We ran DFT (PBE) on CuMnSeBr in No. 129 and found that its average volume per atom is 26.5 Å³/atom.
We ran AFQMC on cohesion (against r²SCAN+rVV10) on Tl2CdGeTe4 in No. 121 and found that its AFQMC correction to the cohesive energy is -0.10 eV per atom.
We ran HSE06 hybrid DFT on SrAgP in No. 187 and found that its average volume per atom is 23.7 Å³/atom. When SrAgP (P63/mmc) is measured, the volume is 23.09 Å³/atom (diffraction).
We ran DFT (PBE) on LiBeTaO4 in No. 82 and found that its total magnetic moment per atom is 0.00 μB per atom.
We ran r2SCAN meta-GGA on CaB4 in No. 62 and found that its crystallographic density Dx is 2.81 g/cm³, its energy relative to competing phases is 79 meV per atom and its atomization energy per atom is 5.76 eV per atom.
We ran r²SCANh on Lu2ZnTiO6 in No. 14 and found that its total magnetic moment per atom is 0.00 μB per atom.
When Pb2HfZrO6 in No. 8 is calculated with HSE06 hybrid DFT, the total magnetic moment per atom is 0.00 μB per atom.
We ran HSE06 hybrid DFT on C2N2S in No. 63 and found that its computed minimum direct band gap is 5.09 eV.